{"compound": "Pb5Se5S", "space_group": "C2/m", "method": "r²SCAN", "ΔEf [eV/atom]": -0.50}
{"compound": "Ag2HgGeSe4", "space_group": "#31", "system": "(001) biaxial strain, ε = -1%", "method": "PET-OMat-S (machine-learned potential)", "energy difference ΔE with respect to the unstrained lattice [meV per atom]": 1.173, "average in-plane normal stress (+ tensile, − compressive) [GPa]": -0.687}
{"compound": "BaTa4C6", "space_group": "P4/mmm", "method": "r²SCAN", "D_calc [g/cc]": 9.299, "mean distance to the closest neighbouring atom [Å]": 2.188, "lattice parameter along the a axis [Å]": 4.276, "c-axis length [Å]": 9.112, "C-site bond distance averaged over the first neighbor shell [Å]": 2.142}
{"compound": "Nb2TaMo6", "space_group": "#12", "system": "-3% strain applied along the [100] axis", "method": "MS2", "mean density of states in a window of roughly ±0.2 eV centred on EF [states/eV per atom]": 0.501}
{"compound": "Cr3Te2Se2", "space_group": "#12", "system": "FM state", "method": "GGA-PBEsol", "mean density of states in a window of roughly ±0.4 eV centred on EF [states/eV per atom]": 0.486, "spin polarization around the Fermi energy [%]": 29.47, "maximum atom-resolved spin moment [μB]": 3.126}
{"compound": "TaRuNi4", "space_group": "#216", "method": "LAK", "remark": "doubtful: it includes the strain energy of another functional's geometry", "ΔEf [eV/atom]": -0.13}
{"compound": "V2CrC6", "space_group": "#191", "system": "in the V2CrB6 lattice", "method": "r²SCAN+SOC", "mean density of states in a window of roughly ±0.2 eV centred on EF [states/eV per atom]": 0.644, "maximum atom-resolved spin moment [μB]": 2.360, "highest atom-resolved orbital moment mL in absolute value [μB]": 0.016}
{"compound": "ordered AgCl0.5I0.5", "space_group": "#156", "system": "+0.5% strain applied along the [11-20] axis", "method": "GGA-PBEsol", "volume [Å^3/atom]": 29.4}
{"compound": "V9O17", "space_group": "#2", "system": "(001)-plane biaxial strain: +1.5%, cell clamped out of plane", "method": "LDA", "spin polarization around the Fermi energy [%]": 71.39}
{"compound": "AuCu", "space_group": "Pm-3m", "system": "-1.2% biaxial strain in the (001) plane", "method": "LDA", "calculated energy gap [eV]": 0.00}
{"compound": "MgHg3Se3Te", "space_group": "#156", "system": "(11-20) biaxial strain, ε = +1.5%", "method": "GGA-PBEsol", "volume [Å^3/atom]": 30.1}
{"compound": "CaCdGa3", "space_group": "I-4m2", "method": "GGA-PBEsol", "remark": "without LO-TO splitting", "maximum zone-center phonon frequency (no LO-TO splitting) [cm^-1]": 249}
{"compound": "CaPtO3", "space_group": "P63/mmc", "method": "GGA-PBEsol", "electron band mass [m0]": 0.84}
{"compound": "Co3AgCu4", "space_group": "Pmm2", "method": "LDA", "mean density of states in a window of roughly ±0.2 eV centred on EF [states/eV per atom]": 0.830, "spin polarization around the Fermi energy [%]": -56.93, "maximum atom-resolved spin moment [μB]": 1.421}
{"compound": "hexagonal Mn5Ge3", "space_group": "P63/mcm", "system": "-2.4% biaxial strain in the (0001) plane", "measured": "Mn5Ge3 (P63/mcm): ordered moment = 3.32 μB (for Mn, roughly, the larger of two Mn sites, at 5 K, by neutron diffraction, on a powder)", "method": "GGA-PBEsol", "mean density of states in a window of roughly ±0.4 eV centred on EF [states/eV per atom]": 0.890, "spin polarization around the Fermi energy [%]": -4.86, "maximum atom-resolved spin moment [μB]": 2.722, "energy difference ΔE with respect to the unstrained lattice [meV per atom]": 20.17, "average in-plane normal stress (+ tensile, − compressive) [GPa]": -10.11}
{"compound": "Li2Nb2Se3S", "space_group": "#156", "method": "r²SCAN", "ΔEf [eV/atom]": -1.31}
{"compound": "Sr2Bi2O2S3", "space_group": "C2/m", "method": "MACE-MPA-0 (machine-learned potential)", "volume [Å^3/atom]": 23.6}
{"compound": "Ta4AuC2As", "space_group": "#187", "system": "(0001) biaxial strain, ε = +0.8%", "method": "r²SCAN", "volume [Å^3/atom]": 14.7}
{"compound": "CsAsCl6", "space_group": "F-43m", "method": "HSE", "electron band mass [m0]": 0.89}
{"compound": "Ru2Nb2C3", "space_group": "#12", "system": "in the Cr2Nb2C3 lattice", "method": "BLYP", "calculated energy gap [eV]": 0.00}
{"compound": "TaNbMn2Ni4", "space_group": "#123", "system": "-1% strain applied along the [001] axis", "method": "r²SCAN", "net magnetization [μB per atom]": 0.71}
{"compound": "Al2CS", "space_group": "#122", "method": "SevenNet-l3i5 (machine-learned potential)", "lowest zone-center optical phonon frequency (negative if imaginary) [cm^-1]": 188.5}
{"compound": "Hf2Zr2CrN5", "space_group": "#71", "system": "ferromagnetic (110) sheets with alternating magnetization", "method": "GGA-PBEsol", "mean density of states in a window of roughly ±0.4 eV centred on EF [states/eV per atom]": 0.445, "maximum atom-resolved spin moment [μB]": 2.088, "total energy with respect to the ferromagnetically initialized calculation [meV per Cr atom]": 228.7}
{"compound": "Ti3Ru2Mg3", "space_group": "#189", "system": "in the Ti3Ru2In3 lattice", "method": "optPBE-vdW", "mean density of states in a window of roughly ±0.2 eV centred on EF [states/eV per atom]": 0.934}
{"compound": "YMn3Ga9", "space_group": "C2/m", "system": "+1.5% uniaxial strain along [001]", "method": "GGA-PBEsol", "net magnetization [μB per atom]": 0.35}
{"compound": "SrPdSe", "space_group": "#109", "method": "AM05", "mean density of states in a window of roughly ±0.2 eV centred on EF [states/eV per atom]": 0.076}
{"compound": "Cs2SiH6", "space_group": "Fm-3m", "method": "GAM", "volume [Å^3/atom]": 18.3}
{"compound": "Cs4TiO4", "space_group": "C2/m", "method": "N12", "remark": "doubtful", "electron band mass [m0]": 2.30}
{"compound": "PuO", "space_group": "#166", "system": "+2.4% [1-100] uniaxial strain, lateral dimensions fixed", "method": "HSE", "remark": "doubtful: the cells may be in different spin or electronic states, so their differences needn't come from the stated change", "net magnetization [μB per atom]": 0.00}
{"compound": "Pb2MgSi2O7", "space_group": "#113", "method": "SevenNet-0 (machine-learned potential)", "ΔEf [eV/atom]": -2.32}
{"compound": "MgZn2Se3", "space_group": "#164", "method": "r²SCAN", "mean density of states in a window of roughly ±0.4 eV centred on EF [states/eV per atom]": 0.192}
{"compound": "BiNi2GaO6", "space_group": "R3", "method": "GGA-PBEsol", "remark": "without LO-TO splitting", "maximum zone-center phonon frequency (no LO-TO splitting) [cm^-1]": 550}